First-principles data

Q: What does PBEsol give for calcium hexaboride (CaB6) [Pm-3m] (in the BaB6 lattice) (remark: without LO-TO splitting)?
A: The highest zone-center phonon is 1133 cm-1.
Measurements on unstrained CaB6 (Pm-3m) find a highest zone-centre phonon of 1291 cm⁻¹ (13 K, Raman scattering).

Task: estimate the PBEsol result for YbMg2Sb2 [P-3m1].
Answer: bulk modulus 45 GPa

Task: estimate the rVV10 result for 2H-niobium ditelluride.
Answer: density of states within about 0.2 eV of the Fermi level 1.084 states/eV per atom, shear modulus (Hill average) 17.21 GPa, Young's modulus (Hill average) 44.72 GPa, elastic constant C11 87.79 GPa, elastic constant C12 28.27 GPa and elastic constant C13 14.57 GPa

Q: What does PBE give for Ge2HfO6Zr [P4/mmm] (remark: doubtful)?
A: The electron effective mass is 0.29 m_e.

Q: What does PBE give for hcp Y [P63/mmc]?
A: The density is 4.509 g/cm³, the mean distance to the nearest neighbour is 3.533 Å, the lattice constant a is 3.652 Å, the lattice constant c is 5.669 Å and the mean distance from the Y site to its 12 nearest neighbours is 3.593 Å.
Measurements on it find a density of 4.48 g/cm³ and a = 3.645, c = 5.731 Å (α, hcp, 298 K).

Q: What does PBEsol give for CuGaSSe [Cc] (P = 8 GPa)?
A: The lattice constant a is 7.465 Å, the lattice constant b is 7.466 Å, the lattice constant c is 6.403 Å, the density is 5.561 g/cm³, the mean distance to the nearest neighbour is 2.237 Å and the longest distance from Ga to its first shell of neighbours is 2.360 Å.

Q: What does HSE06@PBE give for Cl4MgZn [C2/m] (+1.6% (100) biaxial strain, out-of-plane dimension fixed)?
A: The computed smallest direct gap is 5.716 eV.

Task: estimate the PET-OMat-S (machine-learned potential) result for Co3PdSi4 [R3].
Answer: shear modulus (Hill average) 82.73 GPa, Young's modulus (Hill average) 218.1 GPa, elastic constant C11 311.2 GPa, elastic constant C12 140.3 GPa, elastic constant C13 140.4 GPa and elastic constant C33 331.4 GPa

Task: estimate the PBEsol result for HfCo6Ge6 [P6/mmm] (-1% uniaxial strain along [11-20]).
Answer: mean transverse strain 0.226 %

Task: estimate the AM05 result for CdMgSSe [P3m1] (biaxially strained by -1.6% in the (10-10) plane).
Answer: volume 25.6 Å³/atom

Task: estimate the r²SCAN result for WC-type niobium mononitride [P-6m2].
Answer: formation energy -1.35 eV/atom
Measurements on NbN (phase not stated) find a formation enthalpy of -56.2 kcal/mol (298 K).

Q: What does PET-MAD-S 1.6 (machine-learned potential) give for MoN3Ti2 [I4/mmm]?
A: The volume is 9.7 Å³/atom.

Task: estimate the PBE+D3(BJ) result for Cd4SeTe3 [P-43m] (biaxially strained by +3% in the (111) plane).
Answer: computed smallest direct gap 0.415 eV

Q: What does HSE06@PBE give for an atomically thin sheet of Mo3SSe5 (remark: doubtful)?
A: The electron affinity is 3.40 eV.

Q: What does PET-OMAD-S (machine-learned potential) give for In5N6Sc [Cm] (remark: without LO-TO splitting)?
A: The highest zone-center phonon is 596 cm-1.

Task: estimate the PBEsol result for CGa2O [R-3m].
Answer: lowest optical phonon at the zone centre (negative if imaginary) -187.5 cm⁻¹